{"compound": "Mo3S5Te", "system": "neutral Mo vacancy (next to 5 S and 1 Te) in a sheet, 27-atom cell", "method": "HSE06", "remark": "doubtful: the moment doesn't fit the electron count, so bands are partly filled on this k-mesh", "calculated largest energy gap near the Fermi level [eV]": 0.397, "calculated HOMO-LUMO energy gap ΔE_HL [eV]": 0.000, "total spin moment per cell [μ_B]": 1.5, "highest spin moment of any atom [μ_B]": 0.316}
{"compound": "rubidium manganese iodide (RbMnI3)", "space_group": "P63/mmc", "system": "Co at the Mn position (Co_Mn), 1 of 6 replaced", "method": "HSE06", "remark": "doubtful", "calculated largest energy gap near the Fermi level [eV]": 2.890}
{"compound": "titanium dioxide-II", "system": "Gd at the Ti position (Gd_Ti), 1 of 8 replaced", "observed": "TiO2 (Pbcn): band gap = 3.18 eV (powder, nanostructure, valence-loss EELS and UV-VIS diffuse reflectance)", "method": "HSE06", "calculated largest energy gap near the Fermi level [eV]": 3.090, "calculated HOMO-LUMO energy gap ΔE_HL [eV]": 0.446, "total spin moment per cell [μ_B]": 6, "highest spin moment of any atom [μ_B]": 6.819}
{"compound": "ZnAl2Se4", "space_group": "I-42m", "observed": "ZnAl2Se4 (I-4): band gap = 3.52 eV (13 K, optical energy gap)", "method": "GAM", "calculated largest energy gap near the Fermi level [eV]": 1.897, "calculated HOMO-LUMO energy gap ΔE_HL [eV]": 1.897}
{"compound": "Ga2SSe", "space_group": "P-6m2", "system": "Hg at the Ga position (Hg_Ga) (site 2 of 4), 1 of 24 replaced", "method": "HSE12", "calculated largest energy gap near the Fermi level [eV]": 1.458, "calculated HOMO-LUMO energy gap ΔE_HL [eV]": 0.000, "highest spin moment of any atom [μ_B]": 0.086}
{"compound": "sodium thallium cadmium telluride (NaTlCdTe2)", "space_group": "C2/m", "method": "MS2", "calculated largest energy gap near the Fermi level [eV]": 1.171, "calculated HOMO-LUMO energy gap ΔE_HL [eV]": 1.171}
{"compound": "calcium hafnium lead oxide (Ca2HfPbO6)", "space_group": "P21/c", "system": "N at the O position (N_O) (site 1 of 3), 1 of 24 replaced", "method": "HSE06", "calculated largest energy gap near the Fermi level [eV]": 2.462, "calculated HOMO-LUMO energy gap ΔE_HL [eV]": 2.462, "total spin moment per cell [μ_B]": 1, "highest spin moment of any atom [μ_B]": 0.752}
{"compound": "Ag2AsCuO4", "space_group": "P1", "system": "Cl at the O position (Cl_O) (site 3 of 4), 1 of 16 replaced", "method": "HSE06", "remark": "doubtful", "calculated largest energy gap near the Fermi level [eV]": 1.530}